Calculated properties

formula  symmetry  case  experiment  functional  volume [Å³/atom]
Hf2 O8 Si1 Sn1  #35  -  -  hybrid DFT (HSE06)  11.0
Al3 As2 In1 P2  #160  -1% (0001) biaxial strain  -  DFT (r2SCAN)  22.6
Ga1 Mg1 Y1 Zn1  #216  -  -  r2SCAN+D3(BJ)  19.5
TaV2 Laves phase  #227  under uniaxial strain of -3% in the [110] direction  unstrained TaV2 (Fd-3m): volume 15.29 Å³/atom (diffraction)  DFT (r2SCAN)  14.8